Calculated properties

compound; symmetry; case; theory; result; observed
cubic Laves phase ZrNi2; -; -; r²SCAN; "shear elastic modulus 81.4 GPa; elastic modulus (E) 212 GPa"; -
Sc2ClF5; No. 38; -; r²SCAN+rVV10; bulk elastic modulus 30 GPa; -
FeCoAs; No. 189; -; PBE; "max. atomic moment 2.08 Bohr magnetons; μ0M 0.69 T; absolute spin polarisation at the Fermi level 65 %; E(lowest non-FM order) − E(FM) 30 meV per magnetic atom"; -
Cs4Pu3O12; No. 139; -; r²SCAN; calculated minimum direct band gap 0.47 eV; -
LiGaO2; No. 26; -; r²SCAN; magnetization M 0.0 μB/atom; -
TlCuF3; No. 140; -; r²SCAN+rVV10; calculated minimum direct band gap 1.56 eV; -
Li12Zn5Al3; R3m; -; PBE; average volume per atom 16 Å³ per atom; -
Be2P2O7; No. 5; -; r²SCAN+rVV10; magnetization M 0.0 μB/atom; -
Ni6GeS2; No. 107; -; r²SCAN; enthalpy of formation -0.3 eV per atom; -
IrTeCl; P-3m1; -; HSE06; calculated electronic band gap 1.9 eV; -
La3HfSb5; P63/mcm; -; r²SCAN+rVV10; "ρ 7.85 g/cm3; E_hull (compound itself excluded from the hull) -37 meV per atom; cohesive energy 4.92 eV per atom; total density of states (TDOS) at EF 0.30 per eV per atom"; -
LiOH; No. 99; -; r²SCAN+rVV10; "ρ 1.76 g/cm3; E_hull (compound itself excluded from the hull) 94 meV per atom; cohesive energy 3.84 eV per atom"; LiOH (P4/nmm): density 1.45 g/cm³ (298 K), cohesive energy 263.68 kcal/mol (single crystal, 0 K)
LiHfIrPb; No. 216; -; HSE06; calculated minimum direct band gap 1.67 eV; -
LaZnSn; P63/mmc; -; r²SCAN; calculated electronic band gap 0.0 eV; -
Mn2O3; Iba2; -; r²SCAN+U; average volume per atom 11 Å³ per atom; Mn2O3 (Ia-3): volume 10.44 Å³/atom (diffraction)
UO2(OH)2; No. 166; -; r²SCAN+rVV10; enthalpy of formation -2.3 eV per atom; UO2(OH)2 (phase not stated): formation enthalpy -2.326 eV/atom (298 K)
Cu2GeSe3; No. 9; -; PBE; average volume per atom 22 Å³ per atom; volume 21.48 Å³/atom (293 K, diffraction)
Bi2OCl2F2; No. 2; -; r²SCAN+rVV10; enthalpy of formation -1.9 eV per atom; -
CuSbCl6; No. 146; -; r²SCAN+rVV10; magnetization M 0.0 μB/atom; -
Cs2RbGaCl6; No. 2; spin polarization neglected; r²SCAN+U; calculated electronic band gap 4.2 eV; -
SnCl2; Pmn21; -; r²SCAN+rVV10; average volume per atom 26 Å³ per atom; SnCl2 (Pnma): volume 26.49 Å³/atom (diffraction)
Hf2NiN; No. 63; -; r²SCAN; enthalpy of formation -1.1 eV per atom; -
RbCrHfF7; No. 38; -; r²SCAN+U; magnetization M 0.0 μB/atom; -
AgGaSiTe4; No. 82; -; r²SCAN; enthalpy of formation -0.2 eV per atom; -